formula; space group; system; experimental value; theory; atomic volume [Å³/atom]
Ca2AgIn; Fm-3m, cubic; -; -; r2SCAN meta-GGA; 26.8
H2HgNCl; Pmma, orthorhombic; +1% uniaxial strain along [010]; -; HSE06+D3; 15.2
Ga2Al2N3As; Cm, monoclinic; -; -; HSE06 hybrid DFT; 13.5
ordered AgGaS1.5Te0.5; C2, monoclinic; -; -; r2SCAN meta-GGA; 23.5
CrWN2; Pmm2, orthorhombic; -; -; PET-OMAD-S (machine-learned potential); 9.0
Ba2CuNiO4; C2/m, monoclinic; -1% biaxial strain in the (001) plane; -; r2SCAN meta-GGA; 15.7
ZnCoP2O7; P1, triclinic; -; ZnCoP2O7 (P21/c): volume 10.92 Å³/atom (294 K, diffraction); r2SCAN meta-GGA; 10.8
HfIrAuIn; F-43m, cubic; -; -; r2SCAN meta-GGA; 18.1
Sb2Se2Te; R3m, rhombohedral; -2.4% uniaxial strain along [1-100]; unstrained Sb2Se2Te (R3m): volume 28.79 Å³/atom (diffraction); SevenNet-l3i5+D3(BJ) (machine-learned potential); 27.6
LiAg3Ge2O6; P21; -; -; HSE06 hybrid DFT; 13.7
Zr2S; P63/mmc; -; -; DFT-LDA; 19.2
Ag3VTe4; P-43m; +2% biaxial strain in the (110) plane; -; HSE06 hybrid DFT; 35.0
dialuminum trisulfide; Pbcn, orthorhombic; -; -; MACE-MPA-0 (machine-learned potential); 17.2
GdSeF; P4/nmm, tetragonal; -; -; SevenNet-l3i5+D3(BJ) (machine-learned potential); 18.1
Nb2Pd; P4/nmm, tetragonal; -; -; r2SCAN meta-GGA; 17.0
Pd7In; I4/mmm, tetragonal; +3% uniaxial strain along [100]; -; PET-MAD-S 1.6 (machine-learned potential); 15.5